formula  symmetry  system  functional  remark  result  measured
ordered Sc0.25Al0.75N  Cm  Al 2p XPS peak, reference: aluminium, in space group 225  r²SCAN  -  binding energy from the valence band top 71.44 eV; binding energy shift -1.26 eV; initial state part of the shift -2.97 eV; screening part of the shift 1.71 eV  -
Li5Pt2H9  I4/mcm  -  r²SCAN+SOC  The undoped crystal's own electrons and holes change the coefficient by 10 μV/K or more up to 10¹⁹ per cm³ at 300 K, up to 10²⁰ at 600 K and up to 10²⁰ at 900 K, and the second set's often at heavier doping and lower temperature too. Those values, of which some even have their sign reversed, hang on the gap, and on giving electrons and holes the same relaxation time. r2SCAN usually makes a gap too narrow. HSE06 gives these bands a gap of 0.78 eV  undoped carriers of each sign (300 K) 8.1e+17 per cm³; undoped carriers of each sign (600 K) 1e+19 per cm³; undoped carriers of each sign (900 K) 3.1e+19 per cm³  -
KH3PO3F  P21/c  -  r²SCAN  -  highest phonon frequency 2926 cm-1; highest longitudinal phonon frequency at gamma 2926 cm-1; mean phonon frequency 751 cm-1; Debye temperature of the mean phonon frequency 1440 K; widest phonon gap 774 cm-1; zero point energy 139.6 meV/atom  -
rock-salt CsF  -  valence-band holes  HSE06+SOC  -  Seebeck coefficient at 300 K (doping 1e+18 per cm³) 744 μV/K; Seebeck coefficient at 300 K (doping 1e+19 per cm³) 546 μV/K; Seebeck coefficient at 300 K (doping 1e+20 per cm³) 349 μV/K; Seebeck coefficient at 300 K (doping 1e+21 per cm³) 165 μV/K  -
BaCdP2O7  P-1  -  r²SCAN  -  volume 13.6 Å³ per atom  volume = 13.45 Å³/atom (diffraction)
PdSe  P42/m  temperature: 300 K  r²SCAN  -  lattice thermal conductivity (a) 10 W/(m K); lattice thermal conductivity (b) 10 W/(m K); lattice thermal conductivity (c) 7.5 W/(m K)  -
Sr5CaSe6  C2/m  -  r²SCAN and r²SCAN+rVV10  -  static dielectric constant 10.4  -
CaYAsSe  R3m  -  r²SCAN+rVV10 and r²SCAN  signs depend on the cell's orientation  piezoelectric strain coefficient (d15) -2.3 pC/N; piezoelectric strain coefficient (d22) 0.5 pC/N; piezoelectric strain coefficient (d31) -0.3 pC/N; piezoelectric strain coefficient (d33) 0.8 pC/N  -
Ag5PTe2S4  Amm2  conduction-band electrons  r²SCAN+SOC  The undoped crystal's own electrons and holes change the coefficient by 10 μV/K or more up to 10²⁰ per cm³ at 300 K, up to 10²⁰ at 600 K and up to 10²⁰ at 900 K, and the second set's often at heavier doping and lower temperature too. Those values hang on the overlap, and on giving electrons and holes the same relaxation time. r2SCAN can close a real gap. HSE06 gives these bands a gap of 0.16 eV  Seebeck coefficient at 600 K (doping 1e+18 per cm³) -92 μV/K; Seebeck coefficient at 600 K (doping 1e+19 per cm³) -95 μV/K; Seebeck coefficient at 600 K (doping 1e+20 per cm³) -105 μV/K; Seebeck coefficient at 600 K (doping 1e+21 per cm³) -5 μV/K  -
double perovskite LiBa2ReO6  Fm-3m  valence-band holes  HSE06+SOC  -  Seebeck coefficient at 600 K (doping 1e+18 per cm³) 842 μV/K; Seebeck coefficient at 600 K (doping 1e+19 per cm³) 643 μV/K; Seebeck coefficient at 600 K (doping 1e+20 per cm³) 445 μV/K; Seebeck coefficient at 600 K (doping 1e+21 per cm³) 247 μV/K  -
HoScS3  Pnma  -  r²SCAN  -  highest phonon frequency 404 cm-1; highest longitudinal phonon frequency at gamma 404 cm-1; mean phonon frequency 205 cm-1; Debye temperature of the mean phonon frequency 393 K; widest phonon gap 0 cm-1; zero point energy 38.1 meV/atom  -
Sc2SeS2  Immm  conduction-band electrons  r²SCAN+SOC  -  Seebeck coefficient at 900 K (doping 1e+18 per cm³) -718 μV/K; Seebeck coefficient at 900 K (doping 1e+19 per cm³) -520 μV/K; Seebeck coefficient at 900 K (doping 1e+20 per cm³) -330 μV/K; Seebeck coefficient at 900 K (doping 1e+21 per cm³) -164 μV/K  -